Simulation summary

ferroelectric LN (space group R3c, rhombohedral)
functional: DFT (PBE)
atomic volume: 11 Å^3/atom
measured: volume 10.63 Å³/atom (293 K, diffraction)

ordered WS1.5Se0.5 (space group Pmn21, orthorhombic)
functional: PBE+D3(BJ)
atomic volume: 18 Å^3/atom

Sn2Si2Ge3C (space group Fmm2, orthorhombic)
functional: DFT (PBE)
atomic volume: 22 Å^3/atom

ordered AlTe0.25Se0.375S0.375 (space group Cm, monoclinic)
functional: r2SCAN+D3(BJ)
atomic volume: 25 Å^3/atom

ordered Zn0.25Cd0.75O (space group P-43m, cubic)
functional: SevenNet-l3i5 (machine-learned potential)
atomic volume: 16 Å^3/atom

KRbWCl6 (space group F-43m, cubic)
functional: DFT (LDA)
atomic volume: 24 Å^3/atom

zinc blende cadmium(II) telluride (space group F-43m, cubic)
functional: Stillinger-Weber (force field)
atomic volume: 34 Å^3/atom
measured: volume 34.01 Å³/atom (diffraction)

CuZnAsBr (space group R3m, rhombohedral)
functional: PBE+D3(BJ)
atomic volume: 23 Å^3/atom

Ge5C3 (space group P-43m, cubic)
functional: GFN1-xTB (tight binding)
atomic volume: 15 Å^3/atom

2H-germanium
functional: DFT (PBEsol)
atomic volume: 23 Å^3/atom
measured: Ge (Fd-3m): volume 22.64 Å³/atom (298 K, diffraction)

Pd2Ni3Ir3Si8 (space group Cm, monoclinic)
functional: DFT (PBEsol)
atomic volume: 13 Å^3/atom

rock-salt MgSe (space group Fm-3m)
functional: PET-MAD-S 1.6 (machine-learned potential)
atomic volume: 21 Å^3/atom